Simulation summary

Compound & Space group & Theory & Atomic volume [Å3/atom] & experimental value \\
\hline
AgZnInTe$_3$ & Cm, #8 & r2SCAN & 32.2 & - \\
Ba$_3$In$_2$WO$_9$ & P$\bar{3}$m1, #164 & r2SCAN+rVV10 & 14.3 & - \\
Lu$_2$Cu$_2$In & P4/mbm, #127 & r2SCAN+rVV10 & 19.5 & - \\
1T-Li$_2$NiO$_2$ & - & r2SCAN+U & 8.3 & Li2NiO2 (Immm): volume = 9.39 Å³/atom (diffraction) \\
perovskite NdNiO$_3$ & Pnma, #62 & r2SCAN & 11.0 & volume = 11.03 Å³/atom (diffraction) \\
chromium(II) orthosilicate (Cr$_2$SiO$_4$) & Fddd, #70 & r2SCAN+U & 11.0 & volume = 10.89 Å³/atom (diffraction) \\
Mg3(BO3)(OH)2F & P21/m & r2SCAN+rVV10 & 8.9 & - \\
Th2N2Te & I4/mmm & r2SCAN & 22.2 & volume = 21.81 Å³/atom (diffraction) \\
Ca$_3$Ga$_2$O$_6$ & P2$_1$/c, #14 & HSE06 & 13.5 & - \\
L21 Cu$_2$MnAl & - & r2SCAN & 12.9 & volume = 13.17 Å³/atom (diffraction) \\
NiAs-type MnSb & P63/mmc & r2SCAN & 21.7 & volume = 21.42 Å³/atom (diffraction) \\
ZrNbGa & I4/mmm, #139 & r2SCAN & 18.9 & - \\
Cs2CoF5 & Cmmm & HSE06 & 22.1 & - \\
RbNaPbO$_3$ & C2/c, #15 & HSEsol & 16.8 & - \\
CaTi(BO$_3$)$_2$ & R$\bar{3}$, #148 & r2SCAN & 10.4 & - \\
Nd$_3$Cu$_3$Bi$_4$ & I$\bar{4}$3d, #220 & r2SCAN & 24.6 & - \\
KCu$_2$NbS$_4$ & Ama2, #40 & r2SCAN+rVV10 & 22.8 & - \\
wurtsalt ZnZrN$_2$ & P3m1, #156 & r2SCAN & 12.3 & - \\
Fe3GaSi2 & P6/mmm & r2SCAN & 13.5 & - \\
Ho$_2$CTe & R$\bar{3}$m, #166 & r2SCAN+rVV10 & 21.6 & - \\
In3S & R-3m & r2SCAN+rVV10 & 24.6 & - \\
HfPS & C2/m, #12 & HSE06 & 17.3 & - \\
thallium gallium diselenide (TlGaSe$_2$) & I4/mcm, #140 & r2SCAN & 26.7 & volume = 26.01 Å³/atom (diffraction) \\
Sr$_3$Sc$_2$O$_6$ & I4/mmm, #139 & r2SCAN & 15.0 & - \\